Task: estimate the rVV10 result for ferric bromide (space group R-3, rhombohedral) (+1.2% equibiaxial strain in (0001)).
Answer: cell parameter a 6.558 angstrom, c-axis length 17.75 angstrom, ρ 4.455 g cm⁻³, mean nearest-neighbor separation 2.479 angstrom, shortest Fe–neighbor distance in the first coordination shell 2.479 angstrom and largest Fe–ligand distance in the first coordination shell 2.685 angstrom
Experiment gives unstrained FeBr3 (hexagonal, R-3) a density of 4.5 g/cm³. Experiment gives unstrained FeBr3 (α-TiCl3 type, R-3) a = 6.42, c = 18.4 Å (X-ray diffraction).

Task: estimate the PBE result for Pr2Ni3Ge2Si3 (space group Ibam).
Answer: volume per atom 16.6 Å³ per atom

Task: estimate the r2SCAN result for AuTlSe2 (space group I-4m2, tetragonal) (-1% equibiaxial strain in (001)).
Answer: εzz (z normal to the (001) plane) 1.264 %

Q: What does r2SCAN give for VSiO4 (space group I41md)?
A: The ρ is 4.518 g cm⁻³, the mean nearest-neighbor separation is 1.778 angstrom, the cell parameter a is 6.053 angstrom, the c-axis length is 5.738 angstrom and the average V-site bond length (6 nearest neighbors) is 1.921 angstrom.

Task: estimate the PBEsol result for ZnO (space group F-43m) (-3% uniaxial strain along [111]).
Answer: computed Eg 0.55 eV
Experimentally, unstrained ZnO (zinc blende, F-43m) has a band gap of 3.27 eV.

Task: estimate the PBEsol result for HfZr (space group P-6m2, hexagonal) (+2% equibiaxial strain in (0001)).
Answer: volume per atom 22.6 Å³ per atom

Q: What does PET-OMat-S (machine-learned potential) give for PdRuSi (space group P-62m, hexagonal) (remark: without LO-TO splitting)?
A: The top zone-centre optical mode is 392 1/cm.

Q: What does PBEsol give for gamma-Ag5Zn8 (uniaxial strain ∥ [111]: +3%)?
A: The volume per atom is 15.3 Å³ per atom.
When unstrained Ag5Zn8 (I-43m) is measured, the volume is 15.62 Å³/atom (diffraction).

Q: What does PBEsol give for SiWO5 (space group Pm, monoclinic) (+1% equibiaxial strain in (001))?
A: The strain-induced change in total energy is 0.371 meV atom⁻¹ and the average in-plane normal stress (+ tensile, − compressive) is 0.798 GPa.

Q: What does PBE give for AuZn2 (space group I4/mmm, tetragonal) (uniaxial strain ∥ [110]: +2.25%)?
A: The computed Eg is 0.00 eV.

Q: What does PBE give for cubic AlBiO3 (remark: doubtful)?
A: The hole effective mass mh* harmonically averaged over directions is 1.258 m_0.

Task: estimate the HSE06 result for ZrHfO4 (space group P21/c, monoclinic) (cell parameters taken from ZrTiO4).
Answer: computed minimum direct band gap 5.906 eV